{"formula": "monoclinic Sn5Se2I6", "sg": "C2/m, no. 12", "case": "on the lattice of Pb5Se2I6", "xc": "rev-vdW-DF2", "average electron effective mass [mₑ]": 0.45}
{"formula": "Li2ZnSiS2Te2", "sg": "C2", "xc": "rSCAN", "remark": "doubtful: it includes the strain energy of another functional's geometry", "heat of formation [eV per atom]": -0.9}
{"formula": "orthorhombic RhSn2", "sg": "Cmce, no. 64", "case": "+2% biaxial strain in the (010) plane, other dimensions held", "xc": "LDA", "DOS within ~0.4 eV of EF [states/eV per atom]": 0.407}
{"formula": "rhombohedral Ti2BiAs", "sg": "R-3m, no. 166", "xc": "RPA@r2SCAN", "heat of formation [eV per atom]": -0.6}
{"formula": "C12H7NO3", "sg": "P-1", "case": "at 3 GPa", "measured": "C12H7NO3 (P-1) at ambient pressure: volume 10.20 Å³/atom (293 K, diffraction)", "xc": "r2SCAN+D3(BJ)", "volume per atom [A^3/atom]": 8}
{"formula": "rhombohedral Sr2ZnGa", "sg": "R3m, no. 160", "xc": "PET-OMat-S (machine-learned potential)", "heat of formation [eV per atom]": -0.3}
{"formula": "tetragonal Ba2SeTe", "sg": "P4/nmm, no. 129", "xc": "HLE17", "calculated bandgap energy [eV]": 1.9}
{"formula": "orthorhombic NdS3", "sg": "Cmcm, no. 63", "case": "at 0.5 GPa", "xc": "rev-vdW-DF2", "magnetic moment [Bohr magnetons per atom]": 0.7}